First-principles data

TaW2Mo (space group C2/m) was studied in r2SCAN, where its volume equals 16.2 Å³ per atom. tetragonal Be₂SSe (space group P4̄m2) (at 4 GPa) was studied in PBEsol (remark: without LO-TO splitting), where its top optical phonon equals 659 cm⁻¹. Within HSE06, monoclinic LiAlSe₂O₈ (space group C2/m) is found to have a calculated band gap of 5.19 eV. CsMg4Bi3 (space group P4/mmm) was studied in PBEsol+D3(BJ), where its mean electron mass equals 0.31 electron masses. cubic MnIrPtAl (space group F4̄3m) was studied in MACE-MPA-0 (machine-learned potential) (remark: without LO-TO splitting), where its top optical phonon equals 267 cm⁻¹. triclinic NaSr₂InI₂Br₄ (space group P1) (at 1 GPa) was studied in r2SCAN, where its longest distance from Br to its first shell of neighbours equals 3.342 Å and its change in volume equals -5.122 %. monoclinic Ga₄Al₂As₅P (space group Cm) was studied in optPBE-vdW, where its energy of formation equals -0.41 eV per atom. Within PET-OMat-S (machine-learned potential), CsLiCdSe2 (space group I-4m2) (remark: without LO-TO splitting) is found to have a top optical phonon of 279 cm⁻¹. Within PBEsol+D3, rhombohedral KF₂ (space group R3̄m) is found to have a volume of 20.2 Å³ per atom. Within r2SCAN, Na2BrCl (space group P4/mmm) (3 + 3 superlattice) is found to have a density of 2.788 g/cm³, a mean distance to the nearest neighbour of 2.812 Å, a lattice constant a of 4.085 Å, a lattice constant c of 17.27 Å, a mean distance from Br to its 6 nearest neighbours of 2.918 Å and a mean distance from Cl to its 6 nearest neighbours of 2.853 Å. Within HSE06, orthorhombic AlSc₂In (space group Pmmm) is found to have a lowest optical phonon at the zone centre (negative if imaginary) of 131.1 cm⁻¹. Within rVV10, tetragonal Nb₃S₂ (space group I4/mmm) is found to have a bulk modulus of 75 GPa. Within vdW-DF3-opt2, orthorhombic MoTi₃Si₄ (space group Pmm2) is found to have a calculated band gap of 0.00 eV. rhombohedral BaCa₂SeO₆ (space group R3̄) (+1% biaxial strain parallel to (0001)) was studied in PET-OMat-S (machine-learned potential) (remark: without LO-TO splitting), where its top optical phonon equals 622 cm⁻¹. Within MS-B86bl, CaY2Pt2Au (space group I4mm) is found to have a volume of 22.1 Å³ per atom. cubic barium metal (space group Im3̄m) (+3% (001) biaxial strain, out-of-plane dimension fixed) was studied in HSE06, where its calculated band gap equals 0.00 eV. Experiment gives unstrained Ba (Im-3m) a band gap of 0 eV (a metal, no gap). L12 FeCu₃ (space group Pm3̄m) was studied in r2SCAN (remark: not the ground state), where its energy of formation equals 0.22 eV per atom. Within r2SCAN, orthorhombic V₅Pd (space group Cmmm) (at 4.5 GPa) (remark: without LO-TO splitting) is found to have a top optical phonon of 302 cm⁻¹. rhombohedral Ba₂LiO₂Br (space group R3̄m) was studied in PBEsol (remark: without LO-TO splitting), where its top optical phonon equals 794 cm⁻¹. Within WC, tetragonal CaZnGe (space group P4/nmm) is found to have a density of states within about 0.2 eV of the Fermi level of 0.174 states/eV per atom. Within HSE06, orthorhombic Ni₅Ge (space group Cmmm) is found to have a calculated band gap of 0.00 eV. Within PET-MAD-S 1.6 (machine-learned potential), V4SnB2Se (space group P-6m2) is found to have a bulk modulus of 144 GPa. Within EV93, monoclinic Cs₃RbAu₂Sb₂ (space group Pm) is found to have a mean electronic relative permittivity of 6.538 and a long-wavelength refractive index (mean over directions) of 2.557. Within N12, beta-cristobalite SiO2 (space group I-42d) (+3% shear strain between [110] and [001]) is found to have an energy relative to the unstrained cell of 1.181 meV/atom and a shear stress of 1.092 GPa. hexagonal chromium diboride (space group P6₃/mmc) was studied in LDA, where its density of states within about 0.4 eV of the Fermi level equals 0.371 states/eV per atom. Within r2SCAN, rhombohedral magnesium cyanamide (space group R3̄m) (-1% biaxial strain parallel to (0001)) is found to have a static permittivity of 7.9. Within r2SCAN, monoclinic In₂CuGa₃O₆ (space group C2/m) (remark: without LO-TO splitting) is found to have a top optical phonon of 647 cm⁻¹. Within TM, Mo2GeSn (space group R-3m) (remark: doubtful: it includes the strain energy of another functional's geometry) is found to have an energy of formation of 0.81 eV per atom. Within PET-MAD-S 1.6+D3(BJ) (machine-learned potential), rhombohedral H₆O₂ICl (space group R3m) (-3% biaxial strain parallel to (0001)) is found to have a lowest optical phonon at the zone centre (negative if imaginary) of 67.21 cm⁻¹. rhombohedral MgSc₂HfO₆ (space group R3) was studied in MACE-MPA-0 (machine-learned potential), where its energy of formation equals -3.50 eV per atom. trigonal NbTi₂SiC₄ (space group P3m1) was studied in r2SCAN (remark: without LO-TO splitting), where its top optical phonon equals 708 cm⁻¹. WC-type zirconium monotelluride (+1.5% [112̄0] uniaxial strain, lateral dimensions fixed) was studied in CHGNet 0.3.0 (machine-learned potential) (remark: doubtful: it relaxed to a cell whose proportions differ from the given one's by over 8%), where its energy relative to the unstrained cell equals 2.187 meV/atom and its uniaxial stress, positive in tension equals 1.778 GPa.